1. K2ReI6 (Fm-3m): r2SCAN+rVV10 computed least direct gap 1.22 eV
2. rhombohedral molybdenum disulphide: HSE06 computed least direct gap 2.14 eV
3. Cu₃(SeO₃)₂Cl₂ (C2/m, no. 12): r2SCAN+rVV10 computed least direct gap 1.09 eV
4. thallium chloride (TlCl₂) (I4/mcm, no. 140): r2SCAN+rVV10 computed least direct gap 2.26 eV
5. CsHgI₂Br (Pbam, no. 55), no spin: r2SCAN+rVV10 computed least direct gap 1.29 eV
6. VKrF₄ (P4/mbm, no. 127): r2SCAN+rVV10 computed least direct gap 1.61 eV
7. barium chloride fluoride (Pnma, no. 62): r2SCAN0 computed least direct gap 8.26 eV, density 4.72 g/cm³, energy above competing phases 27 meV/atom [lab value: BaClF (tetragonal, P4/nmm): density = 4.51 g/cm³ (291 K)]
8. B1 lithium chloride: HSE06 computed least direct gap 7.78 eV, density 2.11 g/cm³ [lab value: band gap = 9.4 eV (rock salt, mostly low-temperature values), density = 2.068 g/cm³ (single crystal, 295 K)]
9. barium platinum hydride (BaPtH₆) (R-3m, no. 166): PBE computed least direct gap 2.76 eV
10. Sr2NI (R-3m): HSE06 computed least direct gap 2.84 eV
11. Pd₂SeI₂ (I4₁/amd, no. 141): HSE06 computed least direct gap 1.81 eV
12. cesium lead arsenide (Cs₂PbAs₂) (Ibam, no. 72): HSE06 computed least direct gap 1.50 eV
13. low-temperature LiGaSi₂O₆ clinopyroxene: r2SCAN computed least direct gap 5.42 eV
14. aluminum hafnium tantalum oxide (AlHfTaO₆) (P-1, no. 2): PBE computed least direct gap 3.16 eV
15. Hg₃AsS₄Cl (P6₃mc, no. 186): HSE06 computed least direct gap 2.73 eV, computed band gap with spin-orbit coupling 2.27 eV [lab value: optical gap = 2.41 eV (taken as an indirect gap, at room temperature, from a Tauc plot of absorption, on a single crystal)]
16. Na2S2O7 (C2): r2SCAN computed least direct gap 6.06 eV